First-principles data

MgPtTiO4 (Imma, no. 74) by DFT-PBE → calculated bandgap energy 0.00 eV
CdZnSnO4 (Pmma, no. 51) by DFT-PBE → formation energy -1.41 eV/atom
V2TaNbO8 (C2/m, no. 12), ε_biax = -3% in the (100) plane by DFT (LDA) → cell volume per atom 10.3 Å³/atom
Cd3SiGe2N6 (C2/m, no. 12) by DFT (LDA) → formation energy -0.11 eV/atom
strontium zirconate (P4mm, no. 99), at a pressure of 5 GPa by DFT (LDA) → calculated bandgap energy 3.25 eV
La3ScBr3 (Pm-3m), on the lattice of La3GaBr3 by DFT-PBEsol → calculated bandgap energy 0.00 eV
α-LiFeO2-type lithium indium oxide, ε_biax = +1.2% in the (001) plane by DFT-PBEsol → cell volume per atom 11.0 Å³/atom
B2 TiNi (Pm-3m) by WC → cell volume per atom 13.0 Å³/atom; vs experiment: TiNi (P21/m): volume = 13.70 Å³/atom (diffraction)
t-hafnium oxide, ε_biax = -1% in the (001) plane by PET-MAD-S 1.6+D3(BJ) (machine-learned potential) → E_strained − E_unstrained 4.289 meV/atom, mean in-plane normal stress in the tension-positive convention -6.337 GPa
MgZnAl4O8 (F-43m, no. 216) by DFT (r2SCAN) → calculated min. direct gap 5.015 eV
In4GaAs2Sb3 (R3m, no. 160), ε_biax = +3% in the (001) plane by DFT-PBE → cell volume per atom 34.0 Å³/atom
TiSiC2 (P3m1, no. 156) by DFT-PBEsol → directional harmonic mean hole mass ⟨1/m_h*⟩⁻¹ 1.224 m_e
NaCl-type barium selenide, (001) plane strained biaxially by +2.4%, remaining dimensions unchanged by rev-vdW-DF2 → wavenumber of the lowest-lying optical phonon at the Brillouin zone centre (negative if imaginary) 89.72 cm⁻¹
MnFeAlAs (P21), +1% uniaxial strain along [100] by DFT-PBEsol → cell volume per atom 12.6 Å³/atom
BaAl4 (I4/mmm, no. 139), at a pressure of 4 GPa by revPBE → calculated bandgap energy 0.00 eV
iron diarsenide (Pnnm, no. 58) by DFT-PBE → calculated min. direct gap 0.498 eV
Ga4AsSb3 (Amm2, no. 38), uniaxial strain ε = -0.5% along [010] by SevenNet-0+D3(BJ) (machine-learned potential) → E_strained − E_unstrained 0.103 meV/atom, axial stress under uniaxial loading (tensile positive) -0.233 GPa
Th2SbN2 (I4/mmm, no. 139), (001) plane strained biaxially by -3%, remaining dimensions unchanged by DFT (r2SCAN) → average nearest-neighbor distance 2.560 Å, minimum first-shell distance around Sb 3.591 Å, longest Sb bond length in the first coordination shell 3.991 Å
CdI2-type palladium ditelluride, at a pressure of 6 GPa by MACE-MPA-0 (machine-learned potential) (remark: without LO-TO splitting) → highest optical phonon frequency at Γ 172 cm⁻¹
rock-salt TiN (Fm-3m) by DFT-PBE → cell volume per atom 9.7 Å³/atom; vs experiment: volume = 9.51 Å³/atom (diffraction)
PtPdGe2 (Pmn21, no. 31), uniaxial strain ε = +1% along [100] by SevenNet-0 (machine-learned potential) → cell volume per atom 16.7 Å³/atom
Mg2MnOsO6 (P21/c, no. 14) by PBE+U → largest on-site spin moment 4.020 μB
Hf3Zr2N5 (R-3m, no. 166), ε_biax = -1.5% in the (0001) plane by MACE-MPA-0 (machine-learned potential) → E_strained − E_unstrained 7.186 meV/atom, mean in-plane normal stress in the tension-positive convention -6.575 GPa
Li4YSbO6 (C2, no. 5) by GW (G0W0 from PBEsol) → calculated bandgap energy 5.74 eV
Fe6ZnSn (P2/m, no. 10) by DFT (LDA) → DOS near E_F (about ±0.2 eV) 0.657 states/eV per atom, spin polarization near the Fermi level -27.01 %, largest on-site spin moment 2.587 μB
Hf2TiSiO8 (I-4m2, no. 119), ε_biax = +1% in the (001) plane by DFT (LDA) → directional harmonic mean hole mass ⟨1/m_h*⟩⁻¹ 3.442 m_e, E_strained − E_unstrained 2.632 meV/atom, mean in-plane normal stress in the tension-positive convention 3.984 GPa
ruthenium tetroxide (C2/c, no. 15), at a pressure of 2 GPa by DFT (LDA) → directional harmonic mean hole mass ⟨1/m_h*⟩⁻¹ 1.514 m_e
CdSn5Se6 (Cmm2, no. 35) by hybrid DFT (HSE06) → calculated bandgap energy 0.00 eV
cadmium selenide (F-43m, no. 216), lattice fixed to that of CdS by GW (G0W0 from PBEsol) → calculated bandgap energy 1.54 eV; vs experiment: unstrained CdSe (zincblende, F-43m): band gap = 1.7 eV (300 K)
MnCoAgSn (F-43m, no. 216), uniaxial strain ε = -1.6% along [111] by SevenNet-l3i5 (machine-learned potential) → cell volume per atom 16.0 Å³/atom
La2GaAlO6 (C2/m, no. 12), ε_biax = -1% in the (001) plane by DFT (LDA) → lattice parameter a 9.200 Å, lattice parameter b 5.305 Å, c lattice constant 5.415 Å, D_calc 7.225 g/cm³, average nearest-neighbor distance 1.986 Å, minimum first-shell distance around Al 1.873 Å
WTiO4 (Cmmm, no. 65) by DFT-PBEsol → lattice parameter a 6.622 Å, lattice parameter b 6.852 Å, c lattice constant 2.834 Å, D_calc 7.638 g/cm³, average nearest-neighbor distance 1.968 Å, minimum first-shell distance around W 1.952 Å